First-principles data

W2Mo2Se5Te3 (space group P3m1) by rev-vdW-DF2 => lattice parameter a 3.388 angstrom, length of lattice vector c 26.90 angstrom, volumetric mass density 8.305 g/cm3, mean nearest-neighbour (NN) spacing 2.596 angstrom, shortest Te–neighbor distance in the first coordination shell 2.716 angstrom, first-shell Te bond distance (max.) 2.721 angstrom
InGaS2 (space group P-6m2), -0.75% uniaxial strain along [1-100] by PBE+D3(BJ) => lattice parameter a 3.714 angstrom, length of lattice vector c 15.86 angstrom, volumetric mass density 4.340 g/cm3, mean nearest-neighbour (NN) spacing 2.440 angstrom, shortest S–neighbor distance in the first coordination shell 2.384 angstrom, first-shell S bond distance (max.) 2.498 angstrom
nickel silicide Ni$_7$Si$_4$ (space group P-6m2, No. 187) by DFT-PBE => lattice parameter a 3.862 angstrom, length of lattice vector c 9.847 angstrom, volumetric mass density 6.829 g/cm3, mean nearest-neighbour (NN) spacing 2.316 angstrom
barium titanium zirconium oxide Ba$_2$TiZrO$_6$ (space group P4/mmm, No. 123), at 12 GPa by DFT-PBEsol => lattice parameter a 4.021 angstrom, length of lattice vector c 7.976 angstrom, volumetric mass density 6.564 g/cm3, mean nearest-neighbour (NN) spacing 2.133 angstrom, shortest Ba–neighbor distance in the first coordination shell 2.781 angstrom, first-shell Ba bond distance (max.) 2.884 angstrom
D0a Ni$_3$Nb by DFT-PBE => lattice parameter a 4.253 angstrom, length of lattice vector b 5.112 angstrom, length of lattice vector c 4.551 angstrom, volumetric mass density 9.027 g/cm3, mean nearest-neighbour (NN) spacing 2.533 angstrom, shortest Nb–neighbor distance in the first coordination shell 2.560 angstrom; vs lab value: a = 4.25, b = 5.11, c = 4.54 Å (diffraction, on the paper's own axes)
Ta-Ni-Al compound Ta$_4$NiAl$_{11}$ (space group C222, No. 21), under biaxial strain of +1% in the (001) plane by DFT (LDA) => lattice parameter a 5.375 angstrom, length of lattice vector b 8.568 angstrom, length of lattice vector c 10.62 angstrom, volumetric mass density 7.325 g/cm3, mean nearest-neighbour (NN) spacing 2.623 angstrom, shortest Al–neighbor distance in the first coordination shell 2.534 angstrom
Ag-Cu-Ni-Sn compound Ag$_4$CuNiSn$_2$ (space group Pmm2, No. 25) by DFT-PBE => lattice parameter a 4.653 angstrom, length of lattice vector b 5.708 angstrom, length of lattice vector c 5.278 angstrom, volumetric mass density 9.372 g/cm3, mean nearest-neighbour (NN) spacing 2.817 angstrom
zinc scandium aluminum oxide Zn$_2$ScAl$_3$O$_8$ (space group R-3m, No. 166), under biaxial strain of +0.8% in the (0001) plane by DFT-PBEsol => lattice parameter a 5.829 angstrom, length of lattice vector c 14.54 angstrom, volumetric mass density 4.478 g/cm3, mean nearest-neighbour (NN) spacing 1.950 angstrom, shortest Sc–neighbor distance in the first coordination shell 2.068 angstrom, first-shell Sc bond distance (max.) 2.068 angstrom
strontium lead tin oxide SrPbSn$_2$O$_6$ (space group Amm2, No. 38), +3% [010] uniaxial strain by DFT-PBE => lattice parameter a 4.153 angstrom, length of lattice vector b 8.459 angstrom, length of lattice vector c 8.099 angstrom, volumetric mass density 7.334 g/cm3, mean nearest-neighbour (NN) spacing 2.185 angstrom, shortest Sn–neighbor distance in the first coordination shell 2.056 angstrom
SnSiSe$_4$ (space group C2, No. 5), under biaxial strain of -4.5% in the (010) plane by DFT-PBEsol => lattice parameter a 5.521 angstrom, length of lattice vector b 12.14 angstrom, length of lattice vector c 10.35 angstrom, volumetric mass density 4.448 g/cm3, mean nearest-neighbour (NN) spacing 2.351 angstrom, shortest Si–neighbor distance in the first coordination shell 2.264 angstrom
Cu$_3$CSe (space group Amm2, No. 38) by DFT-PBE => lattice parameter a 3.985 angstrom, length of lattice vector b 6.134 angstrom, length of lattice vector c 5.338 angstrom, volumetric mass density 7.168 g/cm3, mean nearest-neighbour (NN) spacing 2.118 angstrom
BiAu$_2$SbS$_4$ (space group Cc, No. 9), +0.5% [001] uniaxial strain by DFT-PBE => lattice parameter a 18.80 angstrom, length of lattice vector b 4.213 angstrom, length of lattice vector c 14.32 angstrom, volumetric mass density 5.200 g/cm3, mean nearest-neighbour (NN) spacing 2.395 angstrom, shortest Bi–neighbor distance in the first coordination shell 2.540 angstrom